When PbF2 (Fm-3m) is measured, the band gap is 5.84 eV (298 K, reflectance). Calculations on PbF$_{2}$ [P-62c, #190] with PBE yield a calculated least direct gap of 4.04 eV.
Calculations on TlOH·H$_{2}$O [Cmc2$_{1}$, #36] with HSE06 yield a calculated least direct gap of 4.08 eV.